Calculated properties

HSE12s gives InSn (space group P4/mmm) a DOS near EF (about ±0.2 eV) of 0.444 states/eV per atom.
DSH gives AlIn3S6 (space group Cm, monoclinic) a theoretical bandgap of 1.9 eV.
r²SCAN gives Co6N (space group P-31m, trigonal) a volume of 10 Å^3/atom.
PBEsol gives NaRbSe (space group P4/nmm, tetragonal) a volume of 33 Å^3/atom.
r²SCAN predicts that C4HfTi4 (space group I4/m, tetragonal) (remark: without LO-TO splitting) has a top zone-centre optical mode of 653 cm⁻¹.
r²SCAN predicts that Lu3GaN (space group Pm-3m) (on the lattice of Sc3GaN) has a DOS near EF (about ±0.2 eV) of 0.287 states/eV per atom, an isotropically averaged Drude plasma energy of 3.912 eV and a ρ0λ averaged over transport directions of 18.84 10⁻¹⁶ Ω m².
In the lab, unstrained CaWO4 (I41/a) shows a volume of 13.03 Å³/atom (diffraction). r²SCAN gives calcium tungsten oxide (space group I41/a, tetragonal) (+1.5% biaxial strain in the (001) plane) a volume of 13 Å^3/atom.
rVV10 gives Au4GeMg2Zr (space group P4/mmm, tetragonal) a DOS near EF (about ±0.2 eV) of 0.480 states/eV per atom.
r²SCAN gives Au3CuAg2 (space group C2/m) (-1.5% uniaxial strain along [010]) (remark: without LO-TO splitting) a top zone-centre optical mode of 167 cm⁻¹.
PBEsol predicts that AsBi3Ga3In (space group R3m, rhombohedral) has a second-order elastic constant C33 of 82.45 GPa, a second-order elastic constant C44 of 17.46 GPa, a Hill-averaged Poisson ratio of 0.307, a polycrystalline longitudinal sound velocity of 3.161 km/s, a transverse wave speed cT in a polycrystalline solid of 1.669 km/s and a Debye temperature (elastic) of 177.1 K.
HSE06 predicts that B2PSb (space group R3m, rhombohedral) (+4.5% biaxial strain in the (0001) plane, other dimensions held) has a theoretical lowest direct bandgap of 1.519 eV.
LDA gives B2FeRuSr (space group I-4m2, tetragonal) a net spin moment of 0.2 μB/atom.
PBE0+SOC predicts that AsGaInSb (space group P3m1, trigonal) (-0.75% biaxial strain in the (11-20) plane) has a volume of 28 Å^3/atom.
HSE06 gives AsCo5 (space group Cmmm, orthorhombic) (remark: doubtful: the cell isn't fully relaxed) a volume of 12 Å^3/atom.
GAM predicts that Bi2S4Sr (space group R-3m, rhombohedral) has a directionally averaged hole effective mass (harmonic mean) of 1.007 m_e.
Experimentally, Ni3Sn (P63/mmc) has a volume of 12.89 Å³/atom (diffraction). optB88-vdW gives Ni3Sn (space group P63/mmc) a volume of 13 Å^3/atom.